{"formula": "Co2CaAs2(100) slab", "sg": "P4/nmm", "case": "8.1 Å film", "xc": "GGA-PBEsol", "calculated bandgap energy [eV]": 0.00}
{"formula": "post-perovskite magnesium metagermanate(110) slab", "case": "5.4 Å film", "xc": "HSE", "ionization potential [eV]": 7.06}
{"formula": "Al4CuTi5", "sg": "P4/mmm", "case": "neutral copper vacancy (V_{Cu}), 40-atom cell, from the pure elements", "xc": "r²SCAN+rVV10", "ΔEf [eV]": 1.83}
{"formula": "NiZnYGe2(100) slab", "sg": "I-4m2", "case": "8.0 Å film", "xc": "r²SCAN+rVV10", "workfunction [eV]": 4.17}
{"formula": "Sr3AlGaAs4", "sg": "Cm", "xc": "DFT-LDA", "remark": "doubtful: it includes the strain energy of another functional's geometry", "ΔHf [eV per atom]": -0.96}
{"formula": "Al2Nb7HfC6", "sg": "P3m1", "xc": "PET-OMat-S (machine-learned potential)", "bulk modulus K [GPa]": 199}
{"formula": "BaFeTeO6", "sg": "P312", "case": "neutral O vacancy, 27-atom cell", "xc": "r²SCAN", "mean radial shift ⟨Δr⟩ of the defect's first neighbours (negative if inward) [angstrom]": 0.209, "greatest distance moved by any host atom [angstrom]": 0.536}
{"formula": "K2IrBr6 (potassium hexabromoiridate)", "sg": "C2/m", "case": "neutral bromine-on-iridium antisite (Br_{Ir}), 36-atom cell", "xc": "BEEF-vdW", "D(E) averaged from about 0.4 eV below to about 0.4 eV above EF [states/eV per atom]": 0.512, "spin polarization near the Fermi level [%]": -13.77, "highest spin magnetic moment among all atomic sites [Bohr magnetons]": 0.352}
{"formula": "δ-Al3Pd2", "case": "lead substituting for palladium (Pb_{Pd}), 5.56% Pb", "xc": "GGA-PBEsol", "D(E) averaged from about 0.4 eV below to about 0.4 eV above EF [states/eV per atom]": 0.221}
{"formula": "CdPb4S5", "sg": "Immm", "xc": "HSE", "calculated bandgap energy [eV]": 1.05}
{"formula": "W3GeSi5", "case": "(110)-oriented film, about 9 Å thick, with Sn for the outermost Ge", "xc": "r²SCAN", "calculated bandgap energy [eV]": 0.00}
{"formula": "Sn6InCu3Au2(10-10) slab", "sg": "P-3m1", "case": "3.7 Å film", "xc": "HSE", "remark": "doubtful", "workfunction [eV]": 4.53}
{"formula": "Ga4Al2P5As", "sg": "P1", "xc": "SCAN+rVV10", "remark": "doubtful: it includes the strain energy of another functional's geometry", "ΔHf [eV per atom]": -0.52}
{"formula": "Sr2FeRuO6", "sg": "Fm-3m", "xc": "HISS", "magnetic moment per atom [μ_B/atom]": 0.80}
{"formula": "MnCo", "sg": "Pm-3m", "xc": "r²SCAN", "R at 589 nm [%]": 44.21, "refractive index at 589 nm": 3.914, "imaginary part of the refractive index at 589 nm": 1.978, "refractive index at 193 nm": 0.876, "imaginary part of the refractive index at 193 nm": 2.059}
{"formula": "RuTi2Si2", "case": "(100)-oriented film, about 9 Å thick (on the ordered crystal's own axes), with Ta for the outermost Ti", "xc": "HISS", "workfunction [eV]": 4.47}
{"formula": "ordered Hf0.5Zr0.5O2", "sg": "I4_1/a", "xc": "r²SCAN", "G_VRH [GPa]": 68.25, "Young's modulus (Voigt–Reuss–Hill average) [GPa]": 183.6, "mixing enthalpy with respect to P42/nmc HfO2 and P42/nmc ZrO2 [meV per atom]": 0.847, "Poisson's ratio (Hill)": 0.345}
{"formula": "Al2In3N4As", "sg": "Cm", "case": "boron substituting for aluminum (B_{Al}) (next to 1 N), 1 in 6", "xc": "r²SCAN+SOC", "D(E) averaged from about 0.4 eV below to about 0.4 eV above EF [states/eV per atom]": 0.047}
{"formula": "ordered W0.5Mo0.5S1.25Te0.75", "sg": "P3m1", "case": "neutral tellurium vacancy (V_{Te}) (site 3 of 3), 48-atom cell, from the pure elements", "xc": "r²SCAN+rVV10", "ΔEf [eV]": 1.95}
{"formula": "Co8Mn(001) slab", "sg": "I4/mmm", "case": "6.9 Å film", "xc": "HSE", "remark": "doubtful: it includes the strain energy of another functional's geometry", "surface energy per unit area [J/m2]": 1.66}
{"formula": "T′-La-438", "xc": "BEEF-vdW", "D(E) averaged from about 0.4 eV below to about 0.4 eV above EF [states/eV per atom]": 0.280}
{"formula": "half-Heusler MnPtSn", "sg": "F-43m", "xc": "WC", "magnetic moment per atom [μ_B/atom]": 1.23, "expt.": "net moment = 1.14 μB/atom"}
{"formula": "Au4TiMg(010) slab", "sg": "Cmmm", "case": "12.9 Å film", "xc": "r²SCAN", "remark": "doubtful", "film thickness (nucleus to nucleus) [angstrom]": 11.56}
{"formula": "AgCu", "sg": "P4mm", "case": "Au substituting for Ag (site 2 of 5), 1 in 20", "xc": "SOGGA", "D(E) averaged from about 0.4 eV below to about 0.4 eV above EF [states/eV per atom]": 0.282}